DFT results

formula, symmetry, case, method, remark, calculated lowest direct band-gap energy E_dir [eV], experiment
ordered Cd0.5Zn0.5S0.75Se0.25, "R3m, No. 160", "ε_[0001] = +3%, uniaxial", r2SCANh, -, 1.300, -
Sr2TiSnO6, "Fm-3m, No. 225", "(001) biaxial strain, ε = +2%", HSE, -, 4.588, -
SnWO5, "Cc, No. 9", "ε_[010] = -1%, uniaxial", HSE06@PBE, -, 3.493, -
Si3As4, "P-43m, No. 215", -, GW (G0W0 from PBE), -, 0.848, -
ordered In0.5Ga1.5O3, "R3, No. 146", "(0001) biaxial strain, ε = +1%", GGA-PBEsol, -, 2.142, "In0.5Ga1.5O3 (alloy, monoclinic beta-Ga2O3 type (dominant), C2/m): band gap = 4.55 eV (film)"
ordered CdS0.75Se0.25, "Pmm2, No. 25", "(001) biaxial strain, ε = +0.8%", GGA-PBEsol, -, 0.807, -
CdHgZnS3, P3m1, -, GW (G0W0 from LDA), -, 1.152, -
ordered W0.5Mo0.5O3, "P4/n, No. 85", "+2.4% (001) biaxial strain, out-of-plane dimension fixed", RPBE, doubtful: the gap is so narrow that the bands may be crossed or inverted, 0.098, -
ordered Sn0.5Si0.5O2, "F-43m, No. 216", -, B3LYP, -, 5.032, -
wurtzite InP, P63mc, +1% uniaxial strain along [0001], r2SCAN+D4, -, 1.075, "InP (P63mc): band gap = 1.42 eV (nanostructure, 300 K, photoluminescence)"
ordered Ga0.5Al0.5P0.75As0.25, "Amm2, No. 38", applied [001]–[010] shear of +1.8%, GW (G0W0 from PBE), -, 2.071, -
Na3YBr6, Fm-3m, -, HSE06@PBE, -, 4.153, -
Ga6Al2NP7, "Pm, No. 6", "(100) biaxial strain, ε = -1.6%", HSE06@PBE, -, 1.427, -
ordered ScGa0.5Al0.5O3, "Cm, No. 8", -, LDA, -, 2.721, -
HfZrSi2O8, Pmm2, at 7.5 GPa, GGA-PBEsol, -, 2.490, -
LiLaHfZrO6, "I-4, No. 82", -, GGA-PBE, -, 3.805, -